Compound, Symmetry, System, Theory, Remark, Result, expt.
magnesium telluride, -, "(001) film, ~12 Å thick", HSE06@PBE, -, calculated band gap 1.3 eV, -
Ge2PbSi, P-4m2, -, PBEsol, -, density of states within about 0.4 eV of the Fermi level 0.135 states/eV per atom, -
magnesium hafnate, R3c, "neutral hafnium monovacancy (V_Hf), pure-element reservoirs, 40-atom supercell", PW91, doubtful: it includes the strain energy of another functional's geometry, formation energy 16.5 eV, -
CdMgSTe (11-20), P3m1, 6.5 Å thick layer, PBEsol, -, electron affinity 3.8 eV, -
As2BaOTi2, P4/mmm, "chlorine substituting for oxygen (Cl_O), site fraction 1/4", PBE, -, density of states within about 0.4 eV of the Fermi level 0.644 states/eV per atom, -
As2CaZn2, P-3m1, -, revPBE, -, calculated band gap 0.4 eV, -
Al7Cd, P2/m, "zinc substituting for aluminum (Zn_Al) (site 4 of 5), 2.38% Zn-doped", PBE, -, lattice constant a 4.977 Å; lattice constant b 2.876 Å; lattice constant c 9.867 Å; mean distance from the doped site to its 12 nearest neighbours 2.883 Å; change in volume per atom -0.034 %, -
B20 NiSi, P213, "(001) surface, 8.9 Å film", PBE, doubtful: it includes the strain energy of another functional's geometry, surface energy 0.7 J/m², -
ZnCdGaAl3O8, R3m, "neutral F interstitial, 28-atom cell", HSE06@PBE, doubtful, calculated widest gap near the Fermi level 2.554 eV, -
Ag4La3Sn4, Immm, -, r2SCAN+SOC, -, density of states within about 0.4 eV of the Fermi level 0.261 states/eV per atom, -
Mo2Ta2W, C2/m, -, PET-OMAD-S (machine-learned potential), -, shear modulus (Hill average) 76.28 GPa; Young's modulus (Hill average) 206.4 GPa; Poisson's ratio (Hill average) 0.353; longitudinal speed of sound in a polycrystal 4.718 km/s; transverse speed of sound in a polycrystal 2.247 km/s; elastic Debye temperature 297.3 K, -
BaK2Si4, Ima2, "neutral potassium monovacancy (V_K) (10-fold site), pure-element reservoirs, 28-atom supercell", r2SCAN, -, formation energy 1.5 eV, -
Al2NbRu3 (010), Cmmm, 6.4 Å thick layer, PBE, doubtful: it includes the strain energy of another functional's geometry, surface energy 2.2 J/m², -
hexagonal close-packed technetium (10-10), -, 9.4 Å thick layer, PBEsol, -, mean distance to the nearest neighbour 2.642 Å; distance between the film's outermost nuclei 7.639 Å; shortest distance between two atoms 2.613 Å, -
C5Ti4W, R-3m, "nitrogen substituting for carbon (N_C) (site 3 of 3), 20% N-doped", LDA, -, density of states within about 0.4 eV of the Fermi level 0.314 states/eV per atom, -
Mo2S2SeTe, P3m1, "neutral S-on-Mo antisite (next to 3 S and 3 Se), 24-atom cell, from the pure elements", PBE+D3(BJ), -, formation energy 5.3 eV, -
PdPtSi (100), I-4m2, 4.1 Å thick layer, PBE, -, work function 5.1 eV, -
ordered Hf0.5Zr0.5 (10-10), R-3m, 6.4 Å thick layer, PBEsol, -, density of states within about 0.2 eV of the Fermi level 1.358 states/eV per atom, -
In4Sb3As, P-43m, "neutral In vacancy, 32-atom cell, from the pure elements", LDA, doubtful: it includes the strain energy of another functional's geometry, formation energy 2.8 eV, -
Fe2Ge2La (100), I4/mmm, 10.2 Å thick layer, PBEsol, doubtful, surface energy 2.0 J/m², -
BaHfO6SrZr, F-43m, -, PBE, -, formation energy -3.3 eV per atom, -
MoSe2Te2W, P-6m2, -, rev-vdW-DF2, -, elastic constant C13 12.34 GPa; elastic constant C33 50.15 GPa; elastic constant C44 19.27 GPa; Poisson's ratio (Hill average) 0.195, -
γ-indium(II) selenide, -, -, r2SCAN+rVV10, doubtful: it includes the strain energy of another functional's geometry, formation energy -0.7 eV per atom, "formation enthalpy -118 kJ/mol (rhombohedral, 298 K)"
ordered In0.5Ga0.5Se, Cm, -, PBE+D3(BJ), -, lattice constant a 16.45 Å; lattice constant b 3.899 Å; lattice constant c 6.794 Å; density 5.275 g/cm³; mean distance to the nearest neighbour 2.534 Å; β of the conventional cell 98.24 °, -
CsI6PtRb, F-43m, -, SevenNet-0+D3(BJ) (machine-learned potential), -, shear modulus (Hill average) 4.01 GPa; Young's modulus (Hill average) 10.92 GPa; highest zone-centre vibration of the computed cell 145.3 cm⁻¹; energy of mixing from Rb2PtI6 and Cs2PtI6 in the Fm-3m structure 0.742 meV/atom; Poisson's ratio (Hill average) 0.361; longitudinal speed of sound in a polycrystal 1.827 km/s, -
ordered Mg0.5Zn0.5O (11-20), R3m, 9.8 Å thick layer, PBE0@PBE, -, calculated smallest direct gap 4.388 eV, "Mg0.5Zn0.5O (alloy, P63mc): band gap 4.5 eV (film)"
Pt2Si3, P6_3/mmc, "neutral platinum monovacancy (V_Pt), supercell of 30 atoms, under silicon-rich conditions", PBEsol, -, formation energy 1.1 eV, -
ordered Zr0.5Ti0.5Si2, C2/m, -, SevenNet-0 (machine-learned potential), -, formation energy -0.6 eV per atom, -
NbAu3, Fm-3m, -, MACE-MPA-0 (machine-learned potential), -, volume 18 Å³ per atom, -
Al3AsN2, Imm2, "neutral arsenic antisite on the nitrogen site (As_N), pure-element reservoirs, 30-atom supercell", PBE+D3(BJ), doubtful: it includes the strain energy of another functional's geometry, formation energy 3.0 eV, -
HfO8Sn3, Pmmm, "neutral tin monovacancy (V_Sn) (site 1 of 3), periodic cell with 24 atoms", HSE06, doubtful, calculated widest gap near the Fermi level 0.786 eV, -
HfSe2Te2Zr, Cm, -, LDA, -, density of states within about 0.2 eV of the Fermi level 0.225 states/eV per atom, -